{"compound": "orthorhombic perovskite GdRuO₃", "method": "r2SCAN shifted to the HSE06 gap", "a-axis refractive index at 589 nm": 3.26, "refractive index for 589 nm light polarised parallel to the b-axis": 3.74, "real part of the refractive index for E ∥ c at 589 nm": 3.48}
{"compound": "ZnSnWO₆", "space_group": "P-31c", "method": "r2SCAN shifted to the HSE06 gap", "RI (long-wavelength limit)": 2.22, "ion-clamped dielectric constant": 4.94, "refractive index at 589 nm": 2.30, "double refraction at long wavelengths": 0.039, "birefringence value (Δn) at λ = 589 nm": 0.035, "Abbe number V_d": 20}
{"compound": "YbAgSb", "space_group": "Pnma", "method": "r²SCAN", "average volume per atom [Å³ per atom]": 24.3, "measured": "volume 24.57 Å³/atom (diffraction)"}
{"compound": "Mg2ZnAl3", "space_group": "R-3m", "method": "r²SCAN", "Re ε_r at 633 nm wavelength": -31, "ε_2 at 633 nm": 28}
{"compound": "SrCaCuS₃", "space_group": "Cmcm", "method": "r²SCAN", "elastic tensor component C44 [GPa]": -2.4, "elastic tensor component C55 [GPa]": 28.5, "elastic tensor component C66 [GPa]": 37.6}
{"compound": "LaPt", "space_group": "Pnma", "method": "r²SCAN", "density of states at the Fermi level with spin-orbit coupling [per eV per atom]": 0.54, "E_coh (SOC) [eV per atom]": 5.73}
{"compound": "Sr₂NiAuSn₄", "space_group": "Amm2", "method": "r²SCAN", "nearest-neighbour Ni–Sn distance [angstrom]": 2.53, "nearest-neighbour Au–Sn distance [angstrom]": 2.68, "nearest-neighbour Sr–Sn distance [angstrom]": 3.44, "nearest-neighbour Sr–Au distance [angstrom]": 3.48}
{"compound": "Li₃La₂AlSn₄", "space_group": "P-4m2", "method": "r²SCAN", "free-carrier plasma frequency [eV]": 2.24, "rms electron group velocity at E_F [×10⁵ m/s]": 7.00, "resistivity–mean free path product (ρλ) [×10⁻¹⁶ Ω m²]": 77.9, "ω_p,min [eV]": 1.02, "plasma frequency along the direction where it is highest [eV]": 2.65, "resistivity–mean free path product along the best axis [×10⁻¹⁶ Ω m²]": 58.2}